Simulation summary

When Zr2PdAu in Fm-3m is calculated with GGA-PBEsol, the V/N is 18.8 Å³/atom.
When Zr2Al3Ge in Pmm2 is calculated with GGA-PBEsol, the V/N is 17.7 Å³/atom.
When tetragonal NbNi₂Ag in No. 123 is calculated with GGA-PBEsol, the near-Fermi-level density of states (DOS, window half-width ≈ 0.2 eV) is 0.784 states/eV per atom, the Fermi velocity averaged over the Fermi surface is 3.740 10⁵ m/s, the Hill shear modulus is 50.23 GPa, the VRH-averaged elastic modulus E is 137.7 GPa, the elastic tensor component C11 is 238.8 GPa and the elastic tensor component C12 is 131.1 GPa.
We ran r²SCAN on orthorhombic TiV₂Ga₃ in No. 65 (ε_[010] = +2.4%, uniaxial) and found that its near-Fermi-level density of states (DOS, window half-width ≈ 0.2 eV) is 0.490 states/eV per atom, its E_strain is 2.808 meV atom⁻¹ and its longitudinal stress in uniaxial tension (+) or compression (−) is 2.690 GPa.
We ran SevenNet-0 (machine-learned potential) on trigonal MnNi₃Ga₂ in No. 164 ((0001) in-plane biaxial strain of -0.75%) (remark: without LO-TO splitting) and found that its top zone-centre optical mode is 235 cm-1.
When tetragonal TiCu₂Ni₂ in No. 139 is calculated with MACE-MPA-0 (machine-learned potential) (remark: doubtful: the cell is unstable against strain in DFT), the elastic tensor component C11 is 141.8 GPa, the elastic tensor component C12 is 171.8 GPa, the elastic tensor component C13 is 139.3 GPa, the elastic tensor component C33 is 271.8 GPa and the elastic tensor component C44 is 76.59 GPa.
We ran HSE on hexagonal TaWIr₆ in No. 187 and found that its calculated E_g is 0.00 eV.
When tetragonal germanium diselenide in No. 141 is calculated with vdW-DF3-opt1, the V/N is 21.4 Å³/atom.
When tetragonal Ti₂Ir in No. 139 is calculated with GGA-PBEsol, the formation energy per atom is -0.72 eV atom⁻¹.
We ran MACE-MPA-0 (machine-learned potential) on orthorhombic Cs₂Ag₂HfSe₄ in No. 21 and found that its V/N is 33.3 Å³/atom.
When Heusler MnIr₂Al in No. 225 is calculated with GGA-PBEsol, the V/N is 13.4 Å³/atom.
When tetragonal CoRu₃ in No. 123 is calculated with GGA-PBEsol, the near-Fermi-level density of states (DOS, window half-width ≈ 0.4 eV) is 1.242 states/eV per atom and the highest Γ-point phonon frequency of the simulation cell is 249.0 cm-1.
We ran HSE on rhombohedral HgZn₄Te₅ in No. 160 and found that its a-axis length is 4.402 Å, its lattice parameter c is 54.04 Å, its crystal density is 6.042 g/cc, its avg. NN distance r_NN is 2.676 Å, its d_min(Te–first shell) is 2.655 Å and its distance from tellurium to the furthest atom in its first coordination sphere is 2.807 Å.
We ran HISS on trigonal NaIrS₂ in No. 164 and found that its Θ_D (elastic) is 339.2 K.
We ran SOGGA on monoclinic Ga₂Al₂N₃P in No. 8 and found that its near-Fermi-level density of states (DOS, window half-width ≈ 0.2 eV) is 0.041 states/eV per atom.
When cubic V₆RhGa in No. 200 is calculated with HISS (remark: without LO-TO splitting), the top zone-centre optical mode is 310 cm-1.
When Fr2K6Te3Se in Fmm2 is calculated with PET-MAD-S 1.6 (machine-learned potential) (remark: without LO-TO splitting), the top zone-centre optical mode is 136 cm-1.
We ran r²SCAN on monoclinic K₂Na₂SiO₄ in No. 12 and found that its lowest optical phonon frequency at Γ (imaginary shown as negative) is -326.3 cm-1.
When cubic AgCuSb in No. 216 ((001) in-plane biaxial strain of -1.5%) is calculated with HSE, the near-Fermi-level density of states (DOS, window half-width ≈ 0.2 eV) is 0.294 states/eV per atom, the Fermi velocity averaged over the Fermi surface is 11.40 10⁵ m/s, the E_strain is 1.615 meV atom⁻¹ and the half-trace of the in-plane stress tensor (compression negative) is -1.045 GPa.
When monoclinic barium bismuth oxyborate in No. 12 is calculated with SevenNet-l3i5 (machine-learned potential), the formation energy per atom is -2.21 eV atom⁻¹.
When tetragonal BaMgRh₂N₂ in No. 123 (cell parameters taken from CaMgRh₂N₂) is calculated with HSE12s (remark: without LO-TO splitting), the top zone-centre optical mode is 852 cm-1.
We ran HSEsol on Sc3ZnGa2 in P4/mmm and found that its calculated E_g is 0.00 eV.
When tetragonal CaAlLaAg in No. 99 (cell parameters taken from CaMgLaAg) is calculated with r²SCAN+SOC (remark: doubtful), the near-Fermi-level density of states (DOS, window half-width ≈ 0.2 eV) is 0.657 states/eV per atom and the Fermi velocity averaged over the Fermi surface is 2.736 10⁵ m/s.
We ran optB86b-vdW on Cu3Ti-type Cu₃Sn ((001) in-plane biaxial strain of -0.8%) and found that its calculated E_g is 0.00 eV. In experiments on unstrained Cu3Sn (Cmcm), the band gap is 0 eV (metallic, no gap).
We ran PET-OMat-S (machine-learned potential) on cubic Mn₄Rh₄BiSb₃ in No. 215 and found that its formation energy per atom is -0.18 eV atom⁻¹.
We ran PET-OMat-S (machine-learned potential) on cubic HfNiCuIn in No. 216 (-3% biaxial strain in (001), no Poisson relaxation) and found that its E_strain is 27.33 meV atom⁻¹ and its half-trace of the in-plane stress tensor (compression negative) is -9.940 GPa.
When Ga2AlNP2 in Imm2 is calculated with PBEsol on HSE06 bands+SOC, the electron mobility (directional average, 300 K) is 1350 cm²/Vs, the electron mobility (strain-plane average, 300 K) is 1166 cm²/Vs, the out-of-plane electron mobility at room temperature under in-plane strain is 1719 cm²/Vs, the isotropically averaged hole mobility (T = 300 K) is 178.3 cm²/Vs, the average hole mobility in the strained plane at room temperature is 221.2 cm²/Vs and the hole mobility perpendicular to the strained plane at room temperature is 92.36 cm²/Vs.
When orthorhombic KHfF₅ in No. 71 is calculated with DFT-LDA, the lowest optical phonon frequency at Γ (imaginary shown as negative) is -34.46 cm-1.
We ran HSE on trigonal BaTiV₂O₈ in No. 164 and found that its formation energy per atom is -2.90 eV atom⁻¹.
When tetragonal SrRh₂B₂N in No. 139 is calculated with HSE (remark: without LO-TO splitting), the top zone-centre optical mode is 1186 cm-1.
We ran HLE17 on orthorhombic Mg₂ZnCdPt₂O₈ in No. 44 (ε_[010] = +0.5%, uniaxial) and found that its calculated direct gap E_g,dir is 1.646 eV.
When tetragonal SrFI in No. 129 is calculated with GW (G₀W₀@HSE06), the calculated E_g is 6.98 eV.